First-principles data

wurtzite gallium nitride (P63mc, No. 186) by DFT-LDA => volume per atom 11.1 A^3/atom; vs experiment: volume = 11.52 Å³/atom (diffraction)
N2 Sc1 Y1 (P4/mmm, No. 123) by LAK => volume per atom 13.5 A^3/atom
Cd2 Cl3 P3 Ti2 (C2/m, No. 12), at 3 GPa by PBE+D3(BJ) => volume per atom 19.0 A^3/atom
SrCu2As2 (P-3m1), +1.2% biaxial strain in the (0001) plane by DFT (PBEsol) => volume per atom 20.3 A^3/atom